rVV10 gives Ba2IrNi in R3m a mean density of states in a window of roughly ±0.2 eV centred on E$_{F}$ of 0.951 states/eV per atom, an average v$_{F}$ of 2.098 10⁵ m/s, a spin polarization near E$_{F}$ of -7.75 % and a highest spin magnetic moment among all atomic sites of 0.051 μ_B.

BEEF-vdW gives ZnZr$_{3}$O in No. 221 a V/N of 17.6 A^3/atom.

r²SCAN predicts that Ba2HgO3 in R-3m has a computed band gap of 2.57 eV.

PBE0-1/3 predicts that SiGe in P63mc (+1% biaxial strain in the (10-10) plane) has a min. optical phonon freq. at Γ (imag. as negative) of 70.84 cm-1.

v2-sregTM predicts that SrYAu2Ga2 in P-3m1 has a computed band gap of 0.00 eV.

PBEsol predicts that LaYPtCu in No. 38 has a min. optical phonon freq. at Γ (imag. as negative) of 72.35 cm-1, an electron-phonon interaction constant lambda of 0.483 and an electronic mean free path ℓ at 300 K of 4.416 nm.

DD-RSH-CAM predicts that Ba2NCl in R-3m has a computed band gap of 2.59 eV.

PBEsol gives ScAuO$_{2}$ in No. 166 ((0001) in-plane biaxial strain of +1%) an elastic strain energy of 1.627 meV atom⁻¹ and a mean in-plane stress (negative in compression) of 2.069 GPa.

mBEEF predicts that Pb$_{3}$Zr$_{2}$TiO$_{9}$ in No. 156 has a computed E$_{g}$^dir of 3.355 eV.

LDA predicts that Co$_{2}$Cd$_{2}$Ge in No. 164 has a mean density of states in a window of roughly ±0.2 eV centred on E$_{F}$ of 0.763 states/eV per atom.

r²SCAN gives ZrCr$_{2}$SiC$_{4}$ in No. 156 (remark: doubtful: the average over energy may be far from the value at the Fermi level itself, and can even change the other way) a mean density of states in a window of roughly ±0.2 eV centred on E$_{F}$ of 0.394 states/eV per atom.

r²SCAN gives gallium phosphide (GaP) in No. 36 a unit-cell parameter a of 3.841 Å, a unit cell dimension b of 6.653 Å, a c-axis length of 6.335 Å, a crystal density of 4.131 g/cm3, a mean nearest-neighbour distance of 2.357 Å and an average distance from P to its 4 nearest neighbors of 2.360 Å. In the lab, GaP (cubic -43m, F-43m) shows a density of 4130 kg/m³.

PBEsol gives rutile-type ruthenium dioxide (under +3.38% shear between [100] and [001]) a computed band gap of 0.00 eV. When unstrained RuO2 (P42/mnm) is measured, the band gap is 0 eV (a metal, no gap).

LDA gives Bi3O4Cl in P4/mmm (on the lattice of Bi3O4Br) (remark: without LO-TO splitting) a highest optical phonon frequency at Γ of 498 cm-1.

r²SCAN predicts that KMgCdInSe$_{2}$S$_{2}$ in No. 5 has a highest Γ-point phonon frequency of the simulation cell of 323.6 cm-1 and a mixing energy relative to KCd$_{2}$InSe$_{2}$S$_{2}$ and KMg$_{2}$InSe$_{2}$S$_{2}$ in the Fmm2 structure of 0.527 meV atom⁻¹.

AM05 gives ZnCd$_{4}$S$_{2}$Se$_{3}$ in No. 44 a computed E$_{g}$^dir of 0.754 eV.